| Compound | Space group | System | Functional | Average volume per atom [Å^3/atom] | lab value |
|---|---|---|---|---|---|
| HfTiN2 | P4/mmm | -1% biaxial strain in the (001) plane | DFT (PBEsol) | 10.3 | - |
| MgLa2O4 | I4/mmm | - | DFT (PBE) | 14.0 | - |
| ZrPCl | P-4m2 | at p = 1 GPa | DFT (PBEsol) | 20.6 | - |
| rock-salt SrS | - | - | PBEsol+D3 | 26.2 | volume 27.27 Å³/atom (diffraction) |
| AlB3N4 | Pmm2 | at p = 1.5 GPa | GFN1-xTB (tight binding) | 10.4 | - |
| ordered CuCl0.5I0.5 | P3m1 | - | SevenNet-0 (machine-learned potential) | 23.7 | - |
| fluorite-type PtIn2 | - | - | PET-MAD-S 1.6 (machine-learned potential) | 21.9 | volume 21.48 Å³/atom (diffraction) |
| Cd2SnO4 | Fd-3m | - | DFT (PBE) | 14.4 | Cd2SnO4 (Pbam): volume 12.51 Å³/atom (diffraction) |
| Ta3Si5 | Pmmm | - | DFT (PBE) | 15.5 | - |
| HfTiO4 | I41/a | - | DFT (r2SCAN) | 10.6 | - |
| Hg2SSe | P3m1 | - | Stillinger-Weber (force field) | 26.6 | - |
| ordered Si0.5Ge0.5 | R-3m | - | DFT (PBE) | 22.1 | - |
| HfNiSi4 | R-3m | - | DFT (PBEsol) | 15.2 | - |
| Lu2MoN2O2 | P-6m2 | at 2.5 GPa | SevenNet-0 (machine-learned potential) | 14.0 | - |
| Ni5B | I4/mmm | - | DFT (PBE) | 10.5 | - |
| ordered Sn0.5Ge0.2Si0.3 | R3m | uniaxial strain ε = +3% along [0001] | PET-MAD-S 1.6 (machine-learned potential) | 28.4 | - |